When CuInS2 (I-42d) is measured, the electron mass is 0.16 m_e. PBE predicts that CuInS<sub>2</sub> (P6<sub>3</sub>/mmc, no. 194) has a mean electron effective mass of 0.20 m_e.
LDA gives ZnSn3O4 (P4mm) a mean electron effective mass of 0.54 m_e.
PBE+D3 gives InGaAlAs<sub>3</sub> (Cm, no. 8) a mean electron effective mass of 0.03 m_e.
r2SCAN gives ordered CuIn<sub>0.5</sub>Ga<sub>0.5</sub>O<sub>2</sub> (P-3m1, no. 164) a mean electron effective mass of 0.48 m_e.
PBE gives a two-dimensional crystal of ordered PbS<sub>0.5</sub>Se<sub>0.5</sub> (remark: doubtful) a mean electron effective mass of 0.13 m_e.
AM05 gives ordered ZnSe<sub>0.5</sub>Te<sub>0.5</sub> (P3m1, no. 156) a mean electron effective mass of 0.09 m_e.
LDA gives ordered Sn<sub>0.5</sub>Si<sub>0.5</sub>O<sub>2</sub> (P321, no. 150) a mean electron effective mass of 0.51 m_e.
r2SCAN+rVV10 gives SnGeSeTe (Pmc21) (-1% biaxial strain in the (100) plane) a mean electron effective mass of 0.22 m_e.
r2SCAN+D3(BJ) predicts that ordered Ba<sub>0.5</sub>Sr<sub>0.5</sub>TiO<sub>3</sub> (P4/mmm, no. 123) (-0.5% uniaxial deformation along [001]) has a mean electron effective mass of 0.62 m_e.
PBEsol gives ordered In<sub>0.2</sub>Ga<sub>0.4</sub>Al<sub>0.4</sub>P (R3m, no. 160) ((11-20) biaxial strain, ε = -3%) a mean electron effective mass of 0.36 m_e.
PBE+D3(BJ) predicts that Mo2SSe3 (P3m1) has a mean electron effective mass of 0.54 m_e.
WC gives K2NaCl3 (I4/mmm) (-3% biaxial strain in the (001) plane, other dimensions held) a mean electron effective mass of 0.44 m_e.
PBEsol gives GaBPSb (P3m1) (remark: doubtful) a mean electron effective mass of 0.33 m_e.
LDA predicts that Sc<sub>2</sub>InN<sub>3</sub> (C2/m, no. 12) has a mean electron effective mass of 0.41 m_e.
PBE+D4 predicts that Mg<sub>2</sub>PCl (P-6m2, no. 187) has a mean electron effective mass of 0.27 m_e.
TASK gives LuScO<sub>2</sub>Br<sub>2</sub> (P4mm, no. 99) a mean electron effective mass of 2.30 m_e.